Simulation summary

With AFQMC, we obtain for cubic SrF2 [Fm-3m] (on the r2SCAN structure) a cohesive energy of 5.37 eV per atom. In experiments on it, the cohesive energy is 5.306 eV per atom.

With r2SCAN+U, we obtain for corundum-type Co4Nb2O9 a spin moment of Co of 2.59 μB. When it is measured, the ordered moment is 3 μB (for Co, 4.2 K).

With PBE+D3, we obtain for α-lanthanum dicarbide a formation energy of -0.16 eV per atom. When it is measured, the formation enthalpy is -17 kcal/mol (298 K).

Calculations on La4FeSb2Se10 [Pbcm] with GGA-PBE yield a volume of 25.6 Å³ per atom. Experiment gives it a volume of 25.19 Å³/atom (293 K, diffraction).

With revPBE+D3, we obtain for chalcopyrite LiGaTe2 [I-42d] a volume of 28.3 Å³ per atom.

Calculations on CsCl-type thallium chloride with BLYP yield an isotropic shear modulus of 4.32 GPa, an isotropic Young's modulus of 12.0 GPa, an isotropic Poisson's ratio of 0.389, an elastic constant C11 of 35.6 GPa, an elastic constant C12 of 9.3 GPa and an elastic constant C13 of 9.3 GPa. In the lab, it shows a shear modulus of 9.43 GPa (CsCl type, 298 K, Hill average from single-crystal constants, ultrasonic pulse), a Young's modulus of 24 GPa, a Poisson's ratio of 0.33 (CsCl type, 300 K, Hill average from single-crystal constants, ultrasonic pulse), a C11 of 40.3 GPa (single crystal) and a C12 of 15.5 GPa (cubic, single crystal, 298 K).

Calculations on pyrochlore yttrium dititanate with r2SCAN0 yield an isotropic shear modulus of 120 GPa, an isotropic Young's modulus of 305 GPa, an isotropic Poisson's ratio of 0.268, an elastic constant C11 of 390 GPa, an elastic constant C12 of 133 GPa and an elastic constant C13 of 133 GPa. When Y2Ti2O7 (Fd-3m) is measured, the C11 is 329.5 GPa (single crystal, resonant ultrasound spectroscopy).

Calculations on LaPt [Cmcm] with r²SCAN yield a lattice constant a of 3.989 Å, a lattice constant b of 11.148 Å and a lattice constant c of 4.547 Å. As measured, LaPt (Cmcm) has a = 3.974, b = 11.037, c = 4.558 Å (on the paper's own axes).

With HSEsol, we obtain for Ti3GeC2 [P63/mmc] a lattice constant a of 3.050 Å and a lattice constant c of 17.649 Å. In experiments on Ti3GeC2 (P63/mmc), a = 3.07, c = 17.76 Å.

Calculations on szomolnokite (FeSO4·H2O) [C2/c] with r2SCAN+D4 yield a theoretical least direct gap of 1.34 eV.

With AM05, we obtain for MAX-phase V2GeC a lattice constant a of 2.960 Å and a lattice constant c of 12.111 Å. Experimentally, V2GeC (P63/mmc) has a = 3, c = 12.25 Å (MAX phase).

With r2SCAN+rVV10, we obtain for CeWO4Cl [Pc] a volume of 15.6 Å³ per atom. In experiments on CeWO4Cl (Pc), the volume is 15.78 Å³/atom (298 K, diffraction).

With GGA-PBEsol, we obtain for fluorite cadmium fluoride [Fm-3m] a lattice constant a of 5.382 Å. When it is measured, a = 5.39 Å (cF12).

With revTPSS, we obtain for Heusler Ru2MnGe a spin moment of Mn of 3.00 μB. In experiments on it, the ordered moment is 3.8 μB (for Mn, neutron diffraction).

Calculations on Hf3Ge2 [P4/mbm] with PBE+D3 yield a formation energy of -0.77 eV per atom.

With vdW-DF3-opt2, we obtain for ferberite (iron tungstate) [P2/c] a volume of 10.9 Å³ per atom. When FeWO4 (P2/c) is measured, the volume is 11.13 Å³/atom (diffraction).

With LDA, we obtain for Co2Si [Pnma] a net magnetic moment of 0.09 μB per atom.

With AM05, we obtain for delafossite cuprous chromite a spin moment of Cr of 2.24 μB. Measurements on it find an ordered moment of 2.8 μB (for Cr, give or take 0.2, the largest moment of an elliptical helix, at 5 K, by neutron diffraction, on a single crystal).

Calculations on CsCl-type CsBr [Pm-3m] with PET-OMAD, Reuss's bound at 300 K, on a structure that the potential relaxed and DFT didn't yield a bulk modulus of 12 GPa. Measurements on CsBr (Pm-3m) find a bulk modulus of 16 GPa (cubic, polycrystal, 293 K).

With RPBE, we obtain for iron trigallide [P42/mnm] a lattice constant a of 6.320 Å and a lattice constant c of 6.638 Å. Experimentally, it has a = 6.265, c = 6.559 Å (295 K, X-ray powder diffraction).

Calculations on C12A7 [I-4] with HSEsol yield a formation energy of -3.21 eV per atom. Experimentally, Ca12Al14O33 (I-43d) has a formation enthalpy of -19374 kJ/mol (298 K).

Calculations on calcium fluoride [Fm-3m] with revPBE+D3 yield a static dielectric constant of 8.5. Measurements on CaF2 (Fm-3m) find a static permittivity of 6.8 (at 300 K, by the method of substitution, on single crystals).

Calculations on Bi2Mo2O9 [P21/c] with RPBE yield a formation energy of -1.63 eV per atom.

Calculations on NaV2O5 [Pmmn] with revPBE yield a volume of 13.8 Å³ per atom. As measured, it has a volume of 12.25 Å³/atom (295 K, diffraction).